Computed values

| formula | symmetry | case | experiment | method | remark | result |
|---|---|---|---|---|---|---|
| KHCl2 | R-3m | - | - | r²SCAN | - | unit cell dimension a 4.871 Å; cell length c 17.95 Å; mass per unit volume 1.499 g/cm^3; nearest-neighbor distance averaged over all atoms 1.954 Å |
| Pb3S2Se | C2/c | - | - | r²SCAN | - | unit cell dimension a 7.396 Å; cell length b 12.83 Å; cell length c 7.401 Å; mass per unit volume 7.670 g/cm^3; nearest-neighbor distance averaged over all atoms 2.984 Å; angle between the a and c axes of the conventional cell 109.5 deg |
| MgCN2 | P6_3/mmc | at p = 4.5 GPa | - | r²SCAN | - | unit cell dimension a 3.194 Å; cell length c 9.380 Å; mass per unit volume 2.578 g/cm^3; nearest-neighbor distance averaged over all atoms 1.456 Å; shortest N–X distance (X in the first shell) 1.222 Å; longest N–X distance (X = first-shell neighbor) 1.222 Å |
| 1:2 ordered perovskite Ta2CaBa3O9 | - | - | a = 5.903, c = 7.274 Å (powder, time-of-flight neutron diffraction) | r²SCAN | - | unit cell dimension a 5.908 Å; cell length c 7.298 Å; mass per unit volume 7.212 g/cm^3; nearest-neighbor distance averaged over all atoms 2.182 Å; shortest Ca–X distance (X in the first shell) 2.269 Å; longest Ca–X distance (X = first-shell neighbor) 2.269 Å |
| GaIr2Sc | Fm-3m | - | - | r²SCAN | - | unit cell dimension a 6.214 Å; mass per unit volume 13.82 g/cm^3; nearest-neighbor distance averaged over all atoms 2.691 Å; shortest Ir–X distance (X in the first shell) 2.691 Å; longest Ir–X distance (X = first-shell neighbor) 2.691 Å |
| Zn2Pt2IrNiTa2 | C222 | (001) biaxial strain, ε = -0.8% | - | r²SCAN | - | unit cell dimension a 5.579 Å; cell length b 7.331 Å; cell length c 5.673 Å; mass per unit volume 16.23 g/cm^3; nearest-neighbor distance averaged over all atoms 2.688 Å; shortest Pt–X distance (X in the first shell) 2.677 Å |
| CsSbN | C2/m | - | - | r²SCAN | - | unit cell dimension a 9.051 Å; cell length b 5.224 Å; cell length c 9.644 Å; mass per unit volume 4.049 g/cm^3; nearest-neighbor distance averaged over all atoms 2.481 Å; average distance d_avg from Sb to the 3 nearest atoms 3.017 Å |
| AuSb | Cmcm | - | - | r²SCAN | - | unit cell dimension a 5.264 Å; cell length b 7.918 Å; cell length c 4.792 Å; mass per unit volume 10.60 g/cm^3; nearest-neighbor distance averaged over all atoms 2.774 Å |
| AgCl | P6_3mc | - | AgCl (cerargyrite, Fm-3m): density = 5.55 g/cm³ (298 K) | GGA-PBEsol | - | unit cell dimension a 4.198 Å; cell length c 6.677 Å; mass per unit volume 4.670 g/cm^3; nearest-neighbor distance averaged over all atoms 2.543 Å |
| Al2Ga2P3Sb | R3m | - | - | r²SCAN | - | unit cell dimension a 3.983 Å; cell length c 39.18 Å; mass per unit volume 3.776 g/cm^3; nearest-neighbor distance averaged over all atoms 2.396 Å |
| PbCd3S4 | Cm | - | - | HSE | - | unit cell dimension a 15.10 Å; cell length b 4.257 Å; cell length c 6.971 Å; mass per unit volume 5.272 g/cm^3; nearest-neighbor distance averaged over all atoms 2.563 Å; angle between the a and c axes of the conventional cell 109.0 deg |
| InScY2N4 | Pmm2 | uniaxial strain ε = -1.2% along [001] | - | r²SCAN | - | unit cell dimension a 3.362 Å; cell length b 4.814 Å; cell length c 6.574 Å; mass per unit volume 6.144 g/cm^3; nearest-neighbor distance averaged over all atoms 2.322 Å; shortest Y–X distance (X in the first shell) 2.340 Å |
| GaInN2 | P-4m2 | at p = 20 GPa | - | r²SCAN | - | unit cell dimension a 3.232 Å; cell length c 4.659 Å; mass per unit volume 7.253 g/cm^3; nearest-neighbor distance averaged over all atoms 1.953 Å; shortest N–X distance (X in the first shell) 1.911 Å; longest N–X distance (X = first-shell neighbor) 2.080 Å |
| Mg5CaP4 | P-3m1 | (0001) biaxial strain, ε = +1.6% | - | r²SCAN | - | unit cell dimension a 4.254 Å; cell length c 13.37 Å; mass per unit volume 2.262 g/cm^3; nearest-neighbor distance averaged over all atoms 2.647 Å; shortest Ca–X distance (X in the first shell) 3.021 Å; longest Ca–X distance (X = first-shell neighbor) 3.021 Å |
| LaTeO3F | P-1 | uniaxial strain ε = -0.5% along [100] | - | r²SCAN | - | unit cell dimension a 4.610 Å; cell length b 6.931 Å; cell length c 7.388 Å; mass per unit volume 4.759 g/cm^3; nearest-neighbor distance averaged over all atoms 2.026 Å; shortest Te–X distance (X in the first shell) 1.847 Å |
| Hf6TeSe3 | Amm2 | (001) biaxial strain, ε = +1% | - | r²SCAN+D3(BJ) | - | unit cell dimension a 5.096 Å; cell length b 5.096 Å; cell length c 17.21 Å; mass per unit volume 10.67 g/cm^3; nearest-neighbor distance averaged over all atoms 2.770 Å; shortest Te–X distance (X in the first shell) 2.891 Å |
| SnGeSSe | R3m | at p = 0.5 GPa | - | r²SCAN | - | unit cell dimension a 3.979 Å; cell length c 21.17 Å; mass per unit volume 5.190 g/cm^3; nearest-neighbor distance averaged over all atoms 2.678 Å; shortest Ge–X distance (X in the first shell) 2.657 Å; longest Ge–X distance (X = first-shell neighbor) 3.032 Å |
| SnInZn | P4/nmm | - | - | GGA-PBEsol | doubtful: the k-mesh, or the interpolation on it, may be too coarse | unit cell dimension a 4.424 Å; cell length c 7.211 Å |
| ZnMnSr2O2Se2 | Cm | - | - | r²SCAN | - | unit cell dimension a 7.004 Å; cell length b 4.048 Å; cell length c 11.85 Å; mass per unit volume 4.799 g/cm^3; nearest-neighbor distance averaged over all atoms 2.189 Å; angle between the a and c axes of the conventional cell 90.09 deg |
| Bi2AuGa | R3m | at p = 3 GPa | - | r²SCAN | - | unit cell dimension a 4.283 Å; cell length c 22.83 Å; mass per unit volume 9.401 g/cm^3; nearest-neighbor distance averaged over all atoms 2.692 Å; shortest Au–X distance (X in the first shell) 2.733 Å; longest Au–X distance (X = first-shell neighbor) 2.741 Å |
| ThAgLiRb2O4 | Cm | - | - | HSE | - | unit cell dimension a 13.21 Å; cell length b 3.698 Å; cell length c 7.971 Å; mass per unit volume 6.000 g/cm^3; nearest-neighbor distance averaged over all atoms 2.233 Å; angle between the a and c axes of the conventional cell 124.2 deg |
| FePdOTe | P4/nmm | uniaxial strain ε = -0.5% along [110] | - | GGA-PBEsol | - | unit cell dimension a 3.862 Å; cell length c 8.298 Å; mass per unit volume 8.209 g/cm^3; nearest-neighbor distance averaged over all atoms 2.326 Å; shortest Fe–X distance (X in the first shell) 1.932 Å; longest Fe–X distance (X = first-shell neighbor) 1.932 Å |
| SrMg2H6 | P4/mmm | at 8 GPa | - | r²SCAN | - | unit cell dimension a 3.584 Å; cell length c 7.710 Å; mass per unit volume 2.386 g/cm^3; nearest-neighbor distance averaged over all atoms 1.905 Å; shortest Sr–X distance (X in the first shell) 2.443 Å; longest Sr–X distance (X = first-shell neighbor) 2.534 Å |
| Au4Hf | I4/m | uniaxial strain ε = +1% along [001] | - | r²SCAN | - | unit cell dimension a 6.623 Å; cell length c 4.064 Å; mass per unit volume 18.00 g/cm^3; nearest-neighbor distance averaged over all atoms 2.863 Å; shortest Hf–X distance (X in the first shell) 2.904 Å; longest Hf–X distance (X = first-shell neighbor) 2.944 Å |